First-principles data

Within GGA-PBEsol, the neutral Mo self-interstitial ($\mathrm{Mo_{i}}$) in hexagonal W$_{3}$MoS$_{2}$Se$_{6}$ (#187) (36-atom cell) is found to have a largest local magnetic moment (spin contribution) of 0.000 Bohr magnetons.
Within r²SCAN+rVV10, rhombohedral magnesium manganese tin oxide MgMn$_{2}$SnO$_{6}$ (#146) is found to have a largest local magnetic moment (spin contribution) of 4.091 Bohr magnetons.
The neutral Pt vacancy ($\mathrm{Vac_{Pt}}$) (site 3 of 4) in trigonal VPt$_{4}$SSe$_{9}$ (#156) (45-atom cell) was studied in HSE06+D3(BJ) (remark: doubtful: differences from other cells or methods may come from unequal k-meshes, smearings or other settings), where its largest local magnetic moment (spin contribution) equals 1.804 Bohr magnetons.
Be2Pr2GeO7 (P-421m) was studied in HSE06 hybrid DFT (remark: not the ground state), where its largest local magnetic moment (spin contribution) equals 1.900 Bohr magnetons.
tetragonal manganese ruthenium zinc nitride Mn$_{2}$RuZnN (#123) was studied in HISS, where its largest local magnetic moment (spin contribution) equals 3.518 Bohr magnetons.
Within GGA-PBEsol, Mg2CuAs2O8 (P-1) is found to have a largest local magnetic moment (spin contribution) of 0.624 Bohr magnetons.
Bi substituting for S in Na2HSI (P-1) (1 in 6) was studied in r²SCAN+D4 (remark: doubtful: the result may have an error that comes from the set-up or the analysis), where its largest local magnetic moment (spin contribution) equals 0.055 Bohr magnetons.
A (11$\bar{2}$0)-oriented surface of rhombohedral lanthanum iron palladium oxide La$_{2}$FePdO$_{6}$ (#148) (8.5 Å film) was studied in r²SCAN+rVV10 (remark: not the ground state), where its largest local magnetic moment (spin contribution) equals 3.319 Bohr magnetons.
Within PBE0, the neutral Fr vacancy (VFr) (6-fold site) in monoclinic francium iridium oxide Fr$_{4}$IrO$_{4}$ (#12) (36-atom cell) (remark: not the ground state) is found to have a largest local magnetic moment (spin contribution) of 1.648 Bohr magnetons.
Within DFT-LDA, As substituting for S (site 4 of 4) in RbSbS2 (P-1) (1 in 16) (remark: doubtful: the result may have an error that comes from the set-up or the analysis) is found to have a largest local magnetic moment (spin contribution) of 0.257 Bohr magnetons.
Within SCAN+rVV10, monoclinic lithium ruthenium oxide Li$_{5}$RuO$_{4}$ (#12) is found to have a largest local magnetic moment (spin contribution) of 2.270 Bohr magnetons.
A Co-on-Cu substitution (CoCu) in trigonal intermetallic Rh$_{2}$Cu (#164) (1 in 9) was studied in HSE06 hybrid DFT, where its largest local magnetic moment (spin contribution) equals 2.589 Bohr magnetons.
Within WC, tetragonal Cu$_{2}$MnSiS$_{4}$ (#121) is found to have a largest local magnetic moment (spin contribution) of 4.051 Bohr magnetons. In experiments on Cu2MnSiS4 (Pmn21), the ordered moment is 4.1 μB (for Mn, give or take 0.1, at 2 K, by neutron diffraction, on a powder).
Ba3FeSn2O9 (P-3m1) was studied in HSE06 hybrid DFT, where its largest local magnetic moment (spin contribution) equals 3.780 Bohr magnetons.
Within GGA-PBEsol, rhombohedral cesium potassium osmium fluoride CsKOs$_{2}$F$_{12}$ (#166) is found to have a largest local magnetic moment (spin contribution) of 2.073 Bohr magnetons and an E$_{mix}$ (ref. CsOsF$_{6}$ and KOsF$_{6}$, both R$\bar{3}$m) of 3.116 meV per atom.
Within r²SCAN+rVV10, cubic barium osmium indium oxide Ba$_{2}$OsInO$_{6}$ (#225) (remark: not the ground state) is found to have a largest local magnetic moment (spin contribution) of 1.593 Bohr magnetons.
The neutral C self-interstitial ($\mathrm{C_{i}}$) in trigonal Ge$_{5}$C (#164) (36-atom cell) was studied in HSE06 hybrid DFT, where its largest local magnetic moment (spin contribution) equals 0.003 Bohr magnetons.
Within r2SCAN meta-GGA, a N-on-O substitution (NO) (site 2 of 6) in monoclinic tantalum niobium oxide TaNbO$_{5}$ (#5) (10% N) (remark: doubtful) is found to have a largest local magnetic moment (spin contribution) of 0.553 Bohr magnetons.
A Cd-on-Ag substitution (CdAg) in rhombohedral NaAgC$_{2}$N$_{2}$ (#166) (1 in 4) was studied in MN15-L, where its largest local magnetic moment (spin contribution) equals 0.057 Bohr magnetons.
Within optPBE-vdW, a (100)-oriented surface of tetragonal Y$_{2}$MnAsO$_{8}$ (#119) (7.1 Å film) is found to have a largest local magnetic moment (spin contribution) of 1.551 Bohr magnetons.
Within EV93, a neutral interstitial H atom ($\mathrm{H_{i}}$) in tetragonal cesium chloride CsCl$_{2}$ (#139) (30-atom cell) (remark: doubtful: differences from other cells or methods may come from unequal k-meshes, smearings or other settings) is found to have a largest local magnetic moment (spin contribution) of 0.402 Bohr magnetons.
The (1 0 0) surface plane of SFMO (Sr2FeMoO6) (I4/m) (5.5 Å film) was studied in r2SCAN meta-GGA, where its largest local magnetic moment (spin contribution) equals 3.292 Bohr magnetons.
A two-dimensional crystal of calcium manganese iodide Ca$_{2}$MnI$_{6}$ was studied in DFT-LDA, where its largest local magnetic moment (spin contribution) equals 4.302 Bohr magnetons.
Within r²SCAN+rVV10, a (11$\bar{2}$0)-oriented surface of rhombohedral lanthanum cobalt copper oxide La$_{2}$CoCuO$_{6}$ (#148) (8.2 Å film) (remark: doubtful) is found to have a largest local magnetic moment (spin contribution) of 2.200 Bohr magnetons.
cubic barium uranium manganese oxide Ba$_{2}$UMnO$_{6}$ (#225) was studied in r²SCANh, where its largest local magnetic moment (spin contribution) equals 4.392 Bohr magnetons.
Within r²SCAN+D3(BJ)-ATM, a N-on-O substitution (NO) (site 1 of 2) in orthorhombic LuH$_{2}$O$_{2}$Cl (#62) (1 in 16) (remark: doubtful: the result may have an error that comes from the set-up or the analysis) is found to have a largest local magnetic moment (spin contribution) of 0.267 Bohr magnetons.
A (100)-oriented surface of tetragonal Cs$_{2}$MoOBr$_{5}$ (#107) (15.0 Å film) was studied in GGA-PBEsol, where its largest local magnetic moment (spin contribution) equals 0.435 Bohr magnetons.
Within HSE06 hybrid DFT, tetragonal manganese tin telluride MnSn$_{4}$Te$_{5}$ (#79) (remark: not the ground state) is found to have a largest local magnetic moment (spin contribution) of 4.513 Bohr magnetons.
The (100) surface of MgMnCu2S4 (I-42m) (8.0 Å film) was studied in HSE06 hybrid DFT, where its largest local magnetic moment (spin contribution) equals 4.313 Bohr magnetons.
Fe2HfF8 (I-42m) was studied in r²SCAN+rVV10, where its largest local magnetic moment (spin contribution) equals 3.555 Bohr magnetons.
Within r²SCAN+rVV10, tetragonal rubidium manganese bromide Rb$_{2}$MnBr$_{4}$ (#139) is found to have a largest local magnetic moment (spin contribution) of 4.524 Bohr magnetons.
trigonal barium hafnium iron oxide Ba$_{3}$HfFe$_{2}$O$_{9}$ (#164) was studied in optPBE-vdW (remark: doubtful: the moment doesn't fit the electron count, so bands are partly filled on this k-mesh), where its largest local magnetic moment (spin contribution) equals 2.991 Bohr magnetons.